Calculated properties

Formula	Space group	Case	lab value	Method	Remark	Result
ordered Hg$_{0.5}$Zn$_{0.5}$Se	#156	-	-	Stillinger-Weber (force field)	-	C44 17.42 GPa; Poisson's ratio (Voigt–Reuss–Hill average) 0.331; longitudinal wave velocity of the polycrystalline aggregate 3.573 km s⁻¹; v$_{t}$ (polycrystal) 1.797 km s⁻¹; Debye temperature from elastic wave velocities 204.5 K
GaInNAs	#156	(11$\bar{2}$0) surface, 3.8 Å film	-	GGA-PBE	-	electron affinity (EA) 3.63 eV
Zn$_{3}$CdMg$_{2}$O$_{6}$	#157	(10$\bar{1}$0) surface, 5.0 Å film	-	r²SCAN	-	calculated energy gap 2.28 eV
HgCd$_{5}$S$_{6}$	#156	V$_{Cd}$ (q = 0) (site 4 of 5), 36-atom cell, from the pure elements	-	r2SCAN+rVV10	doubtful: it includes the strain energy of another functional's geometry	formation energy E$_{f}$ 4.31 eV
ordered Hf$_{0.25}$Zr$_{0.75}$O$_{2}$	#38	V$_{Zr}$ (q = 0) (site 2 of 2), 24-atom cell	-	GGA-PBEsol	-	avg. 1NN radial relaxation around the defect (+ outward, − inward) 0.058 Å; greatest distance moved by any host atom 0.298 Å
silicon(IV) selenide (SiSe$_{2}$)	#122	(110) surface, 8.0 Å film	-	GGA-PBE	-	mean NN distance 2.230 Å; slab thickness d between the centres of the outermost atoms 8.359 Å; shortest interatomic distance 2.094 Å
Mo$_{3}$WSeTe$_{7}$	#156	W$_{Te}$ (q = 0) (site 5 of 7), 36-atom cell, from the pure elements	-	optB86b-vdW	doubtful: it includes the strain energy of another functional's geometry	formation energy E$_{f}$ 4.62 eV
Pt$_{3}$SnS$_{2}$Se$_{6}$	#156	V$_{Se}$ (q = 0) (site 5 of 6), 36-atom cell, from the pure elements	-	r2SCAN+D3(BJ)	-	formation energy E$_{f}$ 2.14 eV
ordered GaP$_{0.5}$As$_{0.5}$	#160	(11$\bar{2}$0) surface, 9.7 Å film	bulk GaP0.5As0.5 (alloy, F-43m): band gap = 2.0 eV (300 K)	r²SCAN	-	calculated energy gap 1.04 eV
SnCuP$_{2}$	#122	(110) surface, 7.9 Å film	-	GGA-PBE	-	mean NN distance 2.310 Å; slab thickness d between the centres of the outermost atoms 6.606 Å; shortest interatomic distance 2.207 Å
ordered InTe$_{0.5}$S$_{0.5}$	#31	(100) surface, 6.4 Å film	-	HSEsol	-	calculated smallest direct gap 0.889 eV
zincblende aluminium arsenide	#216	(110) surface, 12.2 Å film	bulk AlAs (F-43m): smallest direct gap = 3.1 eV (0 K, at zone centre)	HSE06+D3(BJ)	-	calculated smallest direct gap 2.310 eV
B1 lanthanum monoantimonide	-	(001) surface, 13.1 Å film	-	GGA-PBE	-	E$_{surf}$ 0.49 J m⁻²
AlScSb$_{2}$	#160	(11$\bar{2}$0) surface, 8.9 Å film	-	SCAN	doubtful: the cells may differ in a second way, such as a distortion that only some of them made, so their differences needn't come from the stated change	calculated smallest direct gap 0.518 eV
FeMo2	P-3m1	(11-20) surface, 4.3 Å film	-	PW91	-	work function φ 4.27 eV
FeCoTe2	P-4m2	-	-	LDA	-	lowest optical phonon frequency at Γ (imaginary shown as negative) 83.92 1/cm
Fe$_{2}$KS$_{3}$	#63	Fe$_{i}$ (q = 0), 24-atom cell, from the pure elements	-	MACE-MPA-0 (machine-learned potential)	-	formation energy E$_{f}$ 0.78 eV
SnGe$_{2}$Se$_{3}$	#156	(11$\bar{2}$0) surface, 4.0 Å film	-	HSE	-	calculated smallest direct gap 1.882 eV
WCuBa$_{2}$O$_{6}$	#87	-	-	vdW-DF-cx	doubtful: it relaxed to a cell whose proportions differ from the given one's by over 8%	magnetic moment per atom 0.00 μ_B/atom
copper monoselenide (CuSe)	#129	-	CuSe (α, P63/mmc): formation enthalpy = -39.5 kJ/mol (298.15 K, direct synthesis calorimetry)	LDA	doubtful: it includes the strain energy of another functional's geometry	formation energy -0.07 eV atom⁻¹
hexagonal lanthanum(III) oxide	-	(0001) surface, 12.4 Å film	-	revPBE	doubtful: it includes the strain energy of another functional's geometry	E$_{surf}$ 0.59 J m⁻²
BiSbSTe$_{2}$	#160	-	-	HSE	-	calculated smallest direct gap 0.673 eV
Ti$_{2}$N$_{2}$O	#36	(010) surface, 9.1 Å film	-	PBEsol+U	doubtful: it includes the strain energy of another functional's geometry	E$_{surf}$ 1.49 J m⁻²
θ-aluminium oxide	-	(100) surface, 5.8 Å film	Al2O3 (amorphous): electron affinity = 3 eV	MS2	-	electron affinity (EA) 2.36 eV